First-principles data

r2SCAN meta-GGA run on WFeB2 in Pnma finished: Fe spin moment magnitude (with SOC) = 1.84 μ_B
r2SCAN meta-GGA run on CaPdSn4 in P21/m finished: minimum Pd–Sn interatomic distance = 2.69 Å, nearest-neighbour Sn–Sn distance = 3.10 Å, minimum Ca–Sn interatomic distance = 3.28 Å
HSE06 hybrid DFT run on CuMgNiF6 in P42nm, no. 102 finished: theoretical E_gap = 4.19 eV
r2SCAN meta-GGA run on LaNi4Al in Cmmm, no. 65 (remark: metallic, and in good metals electrons carry most of the heat) finished: electronic thermal conductivity from the Wiedemann–Franz law at 300 K = 38 W m-1 K-1, ratio of bulk modulus to shear modulus = 2.32, compressional wave velocity = 5.29 km/s, transverse sound velocity = 2.77 km/s, Debye sound velocity vD = 3.10 km/s, Debye temperature θD = 377 K, lower limit of lattice thermal conductivity = 1.0 W m-1 K-1 [experimental value: LaNi4Al (alloy, P6/mmm): mean speed of sound = 3.11 km/s (from resonant ultrasound moduli at 3 K), Debye temperature = 375 K (from elastic constants, from resonant ultrasound moduli at 3 K)]
r2SCAN+U+rVV10 run on CdFe2I2Br6 in P-3, no. 147 finished: n(Cd 4d) per atom summed over filled states = 10, band center ε_4d − E_VBM of occupied Cd states = -8.15 eV, n(Fe 3d) per atom summed over filled states = 6.0, band center ε_3d − E_VBM of occupied Fe states = -5.84 eV, n(I 5p) per atom summed over filled states = 5.3, band center ε_5p − E_VBM of occupied I states = -1.33 eV
r2SCAN+rVV10 run on La4OsPtBr2 in P2/m, no. 10 finished: n(Pt 5d) per atom summed over filled states = 8.8, band center ε_5d − EF of occupied Pt states = -3.90 eV, n(Br 4p) per atom summed over filled states = 5.4, band center ε_4p − EF of occupied Br states = -5.69 eV
r2SCAN meta-GGA run on BaMgInSn2 in I-4m2 finished: worst-axis ρ0λ = 38.5 ×10⁻¹⁶ Ω m²
r2SCAN+rVV10 shifted to the HSE06 gap run on NbSBr3 in C2/c finished: theoretical E_onset − Eg = 0.22 eV, E_onset (direct absorption, α = 10/μm) = 3.03 eV, coefficient of direct absorption for 589 nm light = 2.8 per μm, theoretical maximum power conversion efficiency of a 0.5 μm thick solar cell from direct absorption = 14.3 %
r2SCAN meta-GGA run on ordered CuIn0.5Al1.5 in P-4m2, no. 115 finished: minimum Cu–Al interatomic distance = 2.49 Å, minimum Cu–In interatomic distance = 2.60 Å
r2SCAN meta-GGA run on KAlP4O12 in C2/m, no. 12 finished: modulus of rigidity = 28.1 GPa, tensile modulus = 71.3 GPa, negative ratio of transverse to axial strain = 0.27, ρ = 2.49 g/cm^3, K = 50.5 GPa, universal elastic anisotropy index = 2.4
r2SCAN+rVV10 run on C10H14CdN4O4 in P-1, no. 2 finished: theoretical direct band gap deformation potential ∂Eg,dir/∂ln V = 0.26 eV, K = 12.2 GPa
r2SCAN+rVV10 run on KTlSiS3 in C2/m, no. 12 finished: b-axis hole effective mass = 0.45 m_e, hole effective mass along a direction 7° from [10−1] = 2.3 m_e, hole effective mass along a direction 15° from [101] = 2.8 m_e